| crystal | symmetry | case | functional | remark | result | measured |
|---|---|---|---|---|---|---|
| h-BN | P63/mmc | +2.4% biaxial strain in the (0001) plane | vdW-DF-cx | - | effective mass of electrons 0.43 m₀ | - |
| IrPt2NiSi4 | Pm | - | MACE-MPA-0 (machine-learned potential) | without LO-TO splitting | maximum zone-center phonon frequency (no LO-TO splitting) 410 cm^-1 | - |
| ordered Ta0.5Nb1.5SiC3 | P3m1 | - | PET-OMAD-S (machine-learned potential) | - | Hill shear modulus 69.13 GPa; E_Hill 186.1 GPa; elastic modulus C11 315.7 GPa; elastic modulus C12 134.9 GPa; elastic modulus C13 136.6 GPa; elastic modulus C33 375.9 GPa | - |
| In4AlP4As | Imm2 | - | GFN1-xTB (tight binding) | - | frequency of the lowest Γ-point optical mode (negative values denote imaginary frequencies) 26.15 cm^-1 | - |
| TaMo3S8 | P-6m2 | - | PBE+D3(BJ) | - | DOS within ~0.4 eV of EF 0.175 states/eV per atom | - |
| AgNO3 | R-3c | - | SevenNet-l3i5 (machine-learned potential) | - | E_form 1.30 eV/atom | AgNO3 (Pbca): formation enthalpy = -124.4 kJ/mol (298 K) |
| Hf3Pt | P63/mmc | at 5 GPa | DFT (PBE) | - | DOS within ~0.2 eV of EF 0.996 states/eV per atom | - |
| GeBi2Sb2Te7 | P-3m1 | -2.4% biaxial strain in the (0001) plane | DFT-LDA | - | cell volume per atom 29.9 Å³ per atom | - |
| TiPtSe4 | P-3m1 | - | rev-vdW-DF2 | - | crystallographic density Dx 7.187 g/cm3; average nearest-neighbor distance 2.549 angstrom; unit cell dimension a 3.659 angstrom; c lattice constant 11.14 angstrom; mean bond length between the Ti site and its 6 nearest neighbours 2.587 angstrom | - |
| TaNbGa6 | P4/mmm | +3% biaxial strain in the (001) plane, other dimensions held | DFT-LDA | - | DOS within ~0.2 eV of EF 0.218 states/eV per atom | - |
| ordered W0.75Mo0.25S2 | Imm2 | +2% biaxial strain in the (010) plane, other dimensions held | GFN1-xTB (tight binding) | - | directionally averaged hole effective mass (harmonic mean) 0.797 m₀; strain energy 9.516 meV per atom; average in-plane normal stress (+ tensile, − compressive) 4.273 GPa | - |
| MgZn3O4 | P3m1 | +2.4% biaxial strain in the (0001) plane | DFT (PBE) | - | strain energy 8.554 meV per atom; average in-plane normal stress (+ tensile, − compressive) 4.550 GPa | - |
| CdHgZnTe3 | Imm2 | - | PET-OMat-S (machine-learned potential) | - | cell volume per atom 34.1 Å³ per atom | - |
| TaSbBr | P3m1 | - | PBE+D3(BJ) | doubtful | DOS within ~0.2 eV of EF 0.472 states/eV per atom | - |
| Zn4S3O | Cm | +2.4% biaxial strain in the (010) plane, other dimensions held | PBEsol+D3 | - | directionally averaged hole effective mass (harmonic mean) 0.379 m₀; strain energy 12.16 meV per atom; average in-plane normal stress (+ tensile, − compressive) 4.527 GPa | - |
| Nb2MnFe | P4/mmm | - | DFT-LDA | - | DOS within ~0.2 eV of EF 0.850 states/eV per atom; spin polarization around the Fermi energy 47.89 %; maximum site-projected spin moment 0.933 μB | - |
| ordered ZnGe1.5Sn1.5O4 | P4mm | - | DFT-LDA | doubtful: it includes the strain energy of another functional's geometry | E_form -1.32 eV/atom | - |
| Ga4TeSeS2 | P3m1 | +1% uniaxial strain along [1-100] | PBE+D3(BJ) | without LO-TO splitting | maximum zone-center phonon frequency (no LO-TO splitting) 330 cm^-1 | - |
| Li4Co3Sn5O16 | Cm | - | PBE+U | - | cell volume per atom 11.5 Å³ per atom | - |
| SrMn2O4 | Pnma | - | PBE+U | - | cell volume per atom 11.9 Å³ per atom | - |
| MgCdWGeO6 | R3 | - | HSE06@PBE | - | calculated min. direct gap 2.972 eV | - |
| MoCoSi | Amm2 | +1.5% uniaxial strain along [001] | WC | - | DOS within ~0.4 eV of EF 0.689 states/eV per atom | - |
| CsCl-type RhIn | - | - | DFT (PBE) | - | DOS within ~0.2 eV of EF 0.589 states/eV per atom; average Fermi velocity 3.942 10⁵ m/s; intraband plasma frequency ωp (isotropic average) 4.800 eV; ρ × λ (directional average) 12.38 10⁻¹⁶ Ω m² | - |
| Si2O3H2 | R-3 | -1.2% uniaxial strain along [0001] | r²SCAN+D3(BJ) | - | unit cell dimension a 8.896 angstrom; c lattice constant 14.59 angstrom; crystallographic density Dx 2.116 g/cm3; average nearest-neighbor distance 1.526 angstrom; minimum distance from Si to its nearest neighbors 1.451 angstrom; longest Si bond length in the first coordination shell 1.624 angstrom | unstrained Si2O3H2 (R-3): density = 1.88 g/cm³ (293 K); unstrained Si2O3H2 (R-3): a = 9.047, c = 15.162 Å (100 K, diffraction) |